DFT results

La₂Zn₁₇ (space group R-3m, No. 166), +2.25% uniaxial strain along [1-100], other dimensions held
functional: GGA-PBE
N(E) within ~0.4 eV of EF: 0.283 states/eV per atom
strain energy Es: 3.156 meV atom⁻¹
stress along the uniaxial loading direction (positive for tension): 2.980 GPa

CaMg9Co2 (space group P6/mmm), -0.8% uniaxial strain along [1-100]
functional: GGA-PBE
N(E) within ~0.4 eV of EF: 0.750 states/eV per atom
strain energy Es: -0.015 meV atom⁻¹
stress along the uniaxial loading direction (positive for tension): -0.282 GPa

Li₅GeP₃ (space group C2/c, No. 15)
functional: GGA-PBE
N(E) within ~0.4 eV of EF: 0.199 states/eV per atom

ZrNiSi₄ (space group P2/c, No. 13)
functional: r²SCAN
N(E) within ~0.4 eV of EF: 0.269 states/eV per atom

ZrAs2 (space group Pnma)
functional: vdW-DF2
N(E) within ~0.4 eV of EF: 0.206 states/eV per atom

Pt4S3Se5 (space group P3m1), +3% shear strain between [0001] and [1-100]
functional: MS2
N(E) within ~0.4 eV of EF: 0.160 states/eV per atom

WPt₃Te₈ (space group Imm2, No. 44)
functional: rev-vdW-DF2
N(E) within ~0.4 eV of EF: 0.613 states/eV per atom

MnS₂ (space group Pa-3, No. 205), no spin
functional: GGA-PBEsol
remark: doubtful: the average over energy may be far from the value at the Fermi level itself, and can even change the other way
N(E) within ~0.4 eV of EF: 1.402 states/eV per atom

Ag₂Tl₂AsCl (space group Pmn2₁, No. 31)
functional: GGA-PBE
N(E) within ~0.4 eV of EF: 0.131 states/eV per atom

GeSi₃C₃Sn (space group Pm, No. 6), +0.75% uniaxial strain along [001]
functional: PW91
N(E) within ~0.4 eV of EF: 0.090 states/eV per atom

Be₁₂Fe (space group I4/mmm, No. 139)
functional: GGA-PBE
N(E) within ~0.4 eV of EF: 0.215 states/eV per atom

wolframite-type FeWO₄, +2.25% shear strain between [100] and [010]
functional: GGA-PBE
N(E) within ~0.4 eV of EF: 0.450 states/eV per atom
spin polarisation near the Fermi level: -99.80 %
maximum local spin moment: 3.554 Bohr magnetons
measured: unstrained FeWO4 (P2/c): ordered moment 4.75 μB (for Fe, 30 K, neutron powder diffraction)

MnCoPt (space group I4mm, No. 107)
functional: LDA
N(E) within ~0.4 eV of EF: 1.290 states/eV per atom
maximum local spin moment: 2.648 Bohr magnetons

Al₃Ti₂N₃O₄ (space group I-4m2, No. 119), at 8 GPa
functional: GGA-PBEsol
N(E) within ~0.4 eV of EF: 0.327 states/eV per atom

In (space group R-3m, No. 166)
functional: GGA-PBE
remark: doubtful
N(E) within ~0.4 eV of EF: 0.463 states/eV per atom

GaAl2H9 (space group P-3m1)
functional: GGA-PBE
remark: doubtful
N(E) within ~0.4 eV of EF: 0.042 states/eV per atom